With PBEsol, we obtain for wurtzite cadmium sulfide in P63mc, No. 186 (remark: without LO-TO splitting) a highest zone-center phonon frequency of 295 cm⁻¹. Measurements on CdS (F-43m) find a highest zone-centre phonon of 246 cm⁻¹ (film, 4.1 nm, 100 K, in situ resonant Raman). Calculations on CO2 (carbon dioxide) in P6222, No. 180 with SevenNet-l3i5+D3(BJ) (machine-learned potential) yield a formation energy of -0.6 eV per atom. Calculations on rutile SnO2 in P42/mnm with PET-OMat-S (machine-learned potential) yield an elastic constant C11 of -72.45 GPa, an elastic constant C12 of 419.6 GPa, an elastic constant C13 of 126.8 GPa, an elastic constant C33 of 370.6 GPa and an elastic constant C44 of 85.84 GPa. In the lab, it shows a C11 of 261.7 GPa (cassiterite (rutile structure), 298 K), a C12 of 177.2 GPa (single crystal), a C13 of 155.5 GPa (single crystal), a C33 of 449.6 GPa (single crystal) and a C44 of 103 GPa (single crystal, ultrasonic pulse superposition). Calculations on rhombohedral barium titanate in R3m, No. 160 with PBE yield a computed band gap of 2.4 eV. As measured, BaTiO3 (tetragonal, P4mm) has a band gap of 3.3 eV.